With MACE-MPA-0 (machine-learned potential), we obtain for Ni3Cu3Sn2 (R-3m, no. 166) a formation energy of -0.06 eV/atom.

Calculations on ordered Cd0.5Zn0.5Se (P3m1, no. 156) (under 4 GPa) with PET-MAD-S 1.6 (machine-learned potential) (remark: without LO-TO splitting) yield a highest zone-center phonon frequency of 231 cm-1.

Calculations on Ca2ZnO3 (P-6m2, no. 187) with SevenNet-0 (machine-learned potential) yield a lowest optical phonon at the zone centre (negative if imaginary) of 80.81 cm⁻¹.

With WC, we obtain for thortveitite-type Mg2As2O7 (C2/m) (+2% uniaxial strain along [100], other dimensions held) a mean electron effective mass of 0.38 m_e.

Calculations on InBaF3 (Pm-3m, no. 221) with SevenNet-0 (machine-learned potential) yield a volume of 22.3 Å³/atom.

Calculations on LuBiAl2O6 (R32, no. 155) with RPBE yield a hole mass (harmonic mean over directions) of 1.249 m_e.

Calculations on Ruddlesden-Popper Ba2SnO4 (I4/mmm) with DFT (LDA) yield a theoretical smallest direct gap of 2.938 eV.

With DFT-PBE, we obtain for an isolated sheet of BiSbSeTe2 a theoretical band gap of 0.75 eV.

With DFT-PBE, we obtain for WGePbO6 (P2, no. 3) a volume of 22.6 Å³/atom.

Calculations on lithium hexafluoroaurate (R-3, no. 148) with GW (G₀W₀@PBE) yield a theoretical band gap of 5.46 eV.

With DFT-PBEsol, we obtain for ordered Pt3Sb0.5As0.5 (I4mm, no. 107) (remark: doubtful: it includes the strain energy of another functional's geometry) a formation energy of -0.11 eV/atom.

Calculations on Cd2HgSeTe2 (P3m1) with revPBE+D3(BJ) yield a lowest optical phonon at the zone centre (negative if imaginary) of 13.49 cm⁻¹.

When CaB6 (Pm-3m) is measured, the volume is 10.17 Å³/atom (diffraction). Calculations on calcium boride (Pm-3m, no. 221) with DFT-PBE yield a volume of 10.2 Å³/atom.

With DFT-PBE, we obtain for Cr4S3Se3 (R3) (+0.8% uniaxial strain along [0001]) a theoretical band gap of 0.21 eV.

With DFT-r2SCAN, we obtain for RbCdSb (P4/nmm, no. 129) (-1.2% isotropic strain within the (001) plane) (remark: without LO-TO splitting) a highest zone-center phonon frequency of 142 cm-1.

With DFT-PBE, we obtain for ordered Sn0.5Ge0.5S1.5Se0.5 (Ima2, no. 46) (-1.5% isotropic strain within the (001) plane) an energy relative to the unstrained cell of 2.879 meV/atom and a mean in-plane stress, positive in tension of -1.337 GPa.

With PET-OMat-S (machine-learned potential), we obtain for Hf3Co3Ge2Si (P-62m, no. 189) a bulk modulus of 169 GPa.

With MACE-MPA-0 (machine-learned potential), we obtain for B2 nickel beryllide a bulk modulus of 168 GPa.

With rigid-ion Morse (force field), we obtain for ZrSn3O8 (P3m1, no. 156) a volume of 30.0 Å³/atom.

With DFT-PBEsol, we obtain for Au3In2Bi (C2/m) a formation energy of -0.03 eV/atom.

With HSE06@PBE, we obtain for zinc aluminate spinel (Fd-3m, no. 227) (-0.8% isotropic strain within the (001) plane) a theoretical smallest direct gap of 5.750 eV.

With DFT-PBE, we obtain for HgBe3S4 (P3m1, no. 156) a lowest optical phonon at the zone centre (negative if imaginary) of 43.43 cm⁻¹.

With DFT-PBEsol, we obtain for Pb3Sn (C2/m, no. 12) a volume of 29.2 Å³/atom.

With SevenNet-l3i5 (machine-learned potential), we obtain for ordered YSc2.5Ga0.5N4 (P4/mmm, no. 123) (-2% isotropic strain within the (001) plane) (remark: without LO-TO splitting) a highest zone-center phonon frequency of 608 cm-1.

Calculations on Ag6SnSb (Pmm2, no. 25) with LAK yield a density of states within about 0.2 eV of the Fermi level of 0.202 states/eV per atom.

Calculations on InAlNSb (Cm, no. 8) with PET-MAD-S 1.6 (machine-learned potential) (remark: doubtful: it relaxed to a cell whose proportions differ from the given one's by over 8%; without LO-TO splitting) yield a highest zone-center phonon frequency of 693 cm-1.

Calculations on cubic columbium carbide with DFT-PBE yield a density of states within about 0.2 eV of the Fermi level of 0.362 states/eV per atom and a mean Fermi velocity of 8.181 10⁵ m/s.

Calculations on ordered In0.5Ga0.5AlO3 (R3, no. 146) (under 7.5 GPa) with GW (G₀W₀@PBE) yield a theoretical smallest direct gap of 5.736 eV.

When Mg0.5Zn0.5O (alloy, P63mc) is measured, the band gap is 4.5 eV (film). Calculations on ordered Mg0.5Zn0.5O (Cm, no. 8) (+2% isotropic strain within the (100) plane) with DFT-PBEsol yield a theoretical smallest direct gap of 1.887 eV.

Calculations on La2FeTiO6 (P4/mmm, no. 123) with CHGNet 0.3.0 (machine-learned potential) yield a volume of 12.4 Å³/atom.

With PBE+D3(BJ), we obtain for H4CaMgO4 (C2/m, no. 12) a mean distance from the Ca site to its 6 nearest neighbours of 2.326 Å.

Calculations on InGaPAs (P3m1) with MACE-MPA-0 (machine-learned potential) yield a formation energy of -0.30 eV/atom.